Calculated properties

WC run on tetragonal IrCoAl2 (P4/mmm), +3% (001) biaxial strain, out-of-plane dimension fixed finished: mean density of states in a window of roughly ±0.2 eV centred on E_F = 0.299 states/eV per atom, average Fermi velocity = 4.336 10⁵ m/s, spin polarisation in the vicinity of the Fermi level = 26.81 %, maximum local spin moment = 0.386 Bohr magnetons
DFT (LDA) run on SrFe2O6 (P-31m) (remark: not the ground state) finished: calculated energy gap = 0.00 eV
HSE06+D3 run on monoclinic CdClI (P2_1/m), [001] axis strained by +3.6%, remaining dimensions unchanged (remark: doubtful) finished: direction-averaged hole mass m_h (harmonic mean) = 0.728 m_0
evGW0@r²SCAN run on trigonal ordered Ba0.5Ca0.5AgAs (P-3m1), uniaxial [11-20] strain of -1.5% (remark: doubtful) finished: calculated energy gap = 0.27 eV
DFT-r2SCAN run on monoclinic Ni4IrCu2 (C2/m) finished: enthalpy of formation = 0.06 eV atom⁻¹
DFT-HSE06 run on tetragonal CdMnSi (P4/nmm), using the MgMnSi cell parameters finished: net spin moment = 1.27 μ_B/atom
AM05 run on tetragonal Ti2Cu3 (P4/nmm) finished: net spin moment = 0.06 μ_B/atom
DFT (LDA) run on orthorhombic BaCu2TiS4 (I222), 3 GPa finished: conduction-band effective mass = 0.58 m_0
MS-B86bl run on SnZnSSe (P2/m) finished: calculated energy gap = 0.00 eV
DFT-r2SCAN run on Mg2Pb2P3As (C2) finished: conduction-band effective mass = 0.08 m_0
DFT (LDA) run on 2H-WSe2 (P63/mmc), +1.12% shear strain between [1-100] and [11-20] finished: calculated energy gap = 0.81 eV [expt.: unstrained WSe2 (2H, P63/mmc): band gap 1.2 eV]
PBEsol+DMFT run on tetragonal Pb2Cr3As2O2 (I-4m2), -1% biaxial strain parallel to (001) finished: largest long-lived d-shell local moment in the paramagnetic state = 3.683 Bohr magnetons, largest unscreened (instantaneous) d-shell local moment = 3.784 Bohr magnetons